Computed values

| crystal | space group | case | theory | remark | result | measured |
|---|---|---|---|---|---|---|
| lithium copper aluminum selenide LiCuAl2Se4 | I-42m | - | r2SCAN | - | volume 22 Å³/atom | - |
| magnesium silver gallium selenide Mg2AgGaSe4 | I-42m | - | SevenNet-0+D3(BJ) (machine-learned potential) | - | ΔEf -0.8 eV atom⁻¹ | - |
| β-O2Pt | - | -4.5% uniaxial deformation along [001], cell otherwise fixed | WC | - | elastic strain energy 32.25 meV atom⁻¹; applied uniaxial stress (σ > 0 for tension) -22.01 GPa | - |
| lanthanum iridium silicide LaIrSi3 | I4mm | - | PBEsol | - | ΔEf -0.9 eV atom⁻¹ | - |
| tantalum vanadium oxide TaVO5 | P-1 | - | HSE06 | - | average distance from V to its 6 nearest neighbors 1.906 Å | - |
| ordered Mg0.75Zn0.25Se0.25Te0.75 | Cm | (100)-plane biaxial strain: -0.75% | r2SCAN | without LO-TO splitting | top zone-centre optical mode 293 cm^-1 | - |
| ordered ZnS0.5Se0.5 | P-4m2 | - | Stillinger-Weber (force field) | - | volume 21 Å³/atom | - |
| LiNaO4Te | I-4 | +2.4% [110] uniaxial strain | r2SCAN | without LO-TO splitting | top zone-centre optical mode 795 cm^-1 | - |
| TiNbPd4 | Cmmm | - | PBEsol+DMFT | - | calculated energy band gap 0.0 eV | - |
| hafnium niobium indium carbide Hf2NbInC | P4/mmm | - | PET-OMat-S (machine-learned potential) | without LO-TO splitting | top zone-centre optical mode 666 cm^-1 | - |
| tetragonal AgO | - | - | PBEsol | - | volume 13 Å³/atom | volume 13.31 Å³/atom (diffraction) |
| MoCdInF6 | P312 | - | PBEsol | - | magnetic moment 0.3 μ_B/atom | - |
| zirconium cobalt phosphide ZrCo2P2 | P-3m1 | - | MACE-MPA-0 (machine-learned potential) | - | frequency of the lowest Γ-point optical mode (negative values denote imaginary frequencies) 147.7 cm^-1 | - |
| strontium hafnium oxide SrHfO3 | R-3 | - | HSE06+BSE | - | n(589 nm) with excitonic effects 2.004 | - |
| titanium platinum tin silicide Ti3Pt3SnSi2 | Imm2 | - | PBEsol | - | transverse elastic wave velocity in the polycrystal 2.708 km s⁻¹; elastic-constant Debye temperature TD 347.5 K | - |
| BiSO | I4/mmm | - | PBEsol | - | calculated density 7.686 g/cm³; mean NN distance 2.246 Å; cell parameter a 3.909 Å; c-axis length 14.53 Å; mean first-shell distance at the S site 2.066 Å | - |
| magnesium mercury telluride MgHg2Te3 | Imm2 | at 2 GPa | DD-RSH-CAM | - | calculated energy band gap 1.3 eV | - |
| intermetallic Ta2V3Cu | R-3m | - | r2SCAN | - | volume 15 Å³/atom | - |
| Ga3AlSb4 | Amm2 | -1.2% uniaxial strain along [001] | PBEsol | - | frequency of the lowest Γ-point optical mode (negative values denote imaginary frequencies) 40.10 cm^-1 | - |
| titanium nitride Ti3N | P6_322 | - | PBEsol | - | modulus of rigidity (Hill average) 76.12 GPa; polycrystalline Young's modulus (Hill) 198.6 GPa; stiffness matrix element C11 264.7 GPa; stiffness matrix element C12 134.7 GPa; stiffness matrix element C13 102.3 GPa; stiffness matrix element C33 317.9 GPa | - |
| rubidium calcium thorium telluride Rb2CaThTe4 | P2/m | - | r2SCAN+rVV10 | - | average electron effective mass 0.66 mₑ | - |
| Bi3S4Se2Y | Pm | - | GLLB-SC | - | average electron effective mass 0.33 mₑ | - |
| calcium lanthanum bismuth oxide Ca2LaBiO6 | C2/m | - | AM05 | - | average electron effective mass 0.56 mₑ | - |
| CdPt2Si2 | C2/m | - | PET-OMAD-S (machine-learned potential) | without LO-TO splitting | top zone-centre optical mode 383 cm^-1 | - |